First-principles data

tetragonal AgPt₄MgSb [#123] by r2SCAN+SOC -> formation enthalpy -0.40 eV atom⁻¹
orthorhombic Ta₂Nb₂CN₂ [#44] by HSE03 -> density of states within about 0.2 eV of the Fermi energy 0.377 states/eV per atom
orthorhombic Ca₄NSbTe [#63] by DFT-r2SCAN -> ρ_calc 3.855 g cm⁻³, mean NN distance 2.653 Å, cell parameter a 6.765 Å, b-axis lattice constant 15.94 Å, c lattice constant 6.769 Å, mean bond length between the Sb site and its 9 nearest neighbours 3.324 Å
monoclinic AlBN₂ [#8], (001) in-plane biaxial strain of -0.75% by r2SCAN+rVV10 (remark: without LO-TO splitting) -> ω_max(Γ) 1144 cm^-1
tetragonal NiRuMo₂ [#123] by DFT-HSE06 -> formation enthalpy 0.03 eV atom⁻¹
monoclinic PbHfSi₂CGe₃ [#8] by DFT-r2SCAN -> average volume per atom 20.9 Å³ per atom
tetragonal Ag₂MgSbS₄ [#121], constrained to the MgCu₂SbS₄ lattice by vdW-DF3-opt1 -> density of states within about 0.2 eV of the Fermi energy 0.332 states/eV per atom
orthorhombic CaRb₂I₃Cl [#71] by EV93 (remark: doubtful) -> direction-averaged hole mass m_h (harmonic mean) 1.787 m₀
orthorhombic WPbO₄ [#63] by MS-B86bl -> direction-averaged hole mass m_h (harmonic mean) 0.898 m₀, energy difference ΔE with respect to the I41/a phase 82.05 meV atom⁻¹
BeO [P42/mnm], +4.5% biaxial strain in the (110) plane by AM05 -> computed direct gap E_g,dir 6.312 eV [lab value: unstrained BeO (P63mc): band gap = 10.6 eV]
full-Heusler AlFeCo₂, (001) in-plane biaxial strain of -1% by DFT-PBEsol -> density of states within about 0.2 eV of the Fermi energy 0.285 states/eV per atom, mean carrier speed at the Fermi energy 5.893 10⁵ m/s, spin polarization around the Fermi energy 51.00 %, maximum atom-resolved spin moment 2.720 Bohr magnetons, strain energy per atom 1.780 meV atom⁻¹, average in-plane stress (tensile positive) -2.675 GPa [lab value: CoFe0.5Al0.5 (Pm-3m): ordered moment = 2.68 μB (film, 10 nm, for Fe, 300 K, XMCD sum rules)]
tetragonal MgNaBN₂ [#119], -1.5% [001] uniaxial strain by HSE06+BSE -> lowest direct exciton binding energy 1.168 eV, E_opt (first bright exciton) 3.389 eV, index of refraction at 589 nm (excitons included) 1.894
orthorhombic CdZn₂Te₃ [#36] by DFT-PBEsol -> transverse elastic wave velocity in the polycrystal 1.841 km s⁻¹, θ_D from elastic constants 197.9 K
tetragonal AgHfMg₄ [#123] by PET-MAD-S 1.6 (machine-learned potential) (remark: without LO-TO splitting) -> ω_max(Γ) 250 cm^-1
tetragonal La₂PSe [#123] by DFT-PBEsol (remark: without LO-TO splitting) -> ω_max(Γ) 225 cm^-1
trigonal AlBP₂ [#156], ε = +2% along [11-20], all other strain components zero by DFT (LDA) -> computed bandgap 0.37 eV
tetragonal Be₂BaAs₂ [#139] by mBEEF -> CBM effective mass 0.50 m₀
SnSiGe2 [Pmm2] by DFT-r2SCAN -> average volume per atom 24.9 Å³ per atom
rhombohedral KHBr₂ [#166], -1.2% [1-100] uniaxial strain by DFT-HSE06 -> cell parameter a 5.150 Å, c lattice constant 19.30 Å, ρ_calc 2.226 g cm⁻³, mean NN distance 2.108 Å, minimum distance from Br to its nearest neighbors 1.695 Å, first-shell Br bond distance (max.) 1.695 Å
tetragonal MgCs₂I₄ [#139] by EV93 -> computed bandgap 2.89 eV
hcp Ti, +5.4% shear deformation between [0001] and [11-20] by WC -> density of states within about 0.2 eV of the Fermi energy 1.206 states/eV per atom, mean carrier speed at the Fermi energy 2.546 10⁵ m/s
trigonal HfTiS₂Se₂ [#164], under 6 GPa pressure by r2SCAN+D3(BJ) (remark: without LO-TO splitting) -> ω_max(Γ) 359 cm^-1
SrBePH [P3m1] by DFT-PBEsol -> elastic stiffness coefficient c13 32.41 GPa, elastic stiffness coefficient c33 105.4 GPa, elastic stiffness coefficient c44 61.54 GPa, isotropic Poisson ratio (VRH) 0.177, longitudinal wave velocity of the polycrystalline aggregate 6.342 km s⁻¹, transverse elastic wave velocity in the polycrystal 3.973 km s⁻¹
monoclinic Cu₂PtLiTi₈ [#12] by optB86b-vdW (remark: doubtful: it includes the strain energy of another functional's geometry) -> formation enthalpy -0.19 eV atom⁻¹
cubic MoLiNa₂F₆ [#225] by AM05 -> lowest ω_opt(Γ) (< 0 if imaginary) -122.8 cm^-1
rhombohedral Zn₃HgCd₃S₇ [#160] by PET-MAD-S 1.6 (machine-learned potential) -> bulk modulus K 63 GPa
rhombohedral Al₃ZnSc₂ [#166], (0001) in-plane biaxial strain of +0.75% by DFT-HSE06 -> lowest ω_opt(Γ) (< 0 if imaginary) 117.3 cm^-1
Ta2Ni [P4/nmm] by PBEsol+DMFT -> maximum long-time d-shell magnetic moment in the paramagnetic phase 0.060 Bohr magnetons, maximum short-time (τ = 0) d-shell moment 1.043 Bohr magnetons, quasiparticle mass renormalization 1.079
rhombohedral CaSr₇P₄ [#160] by HISS -> computed bandgap 0.00 eV
trigonal Au₂MgBaSi₂ [#164] by DFT-HSE06 (remark: doubtful: it includes the strain energy of another functional's geometry) -> formation enthalpy -0.46 eV atom⁻¹
monoclinic CdPb₂SeSTe [#8] by GAM (remark: doubtful: it relaxed to a cell whose proportions differ from the given one's by over 8%) -> CBM effective mass 0.31 m₀
wurtzite BeS, (11-20) in-plane biaxial strain of +1.5% by SCAN0 -> average volume per atom 14.6 Å³ per atom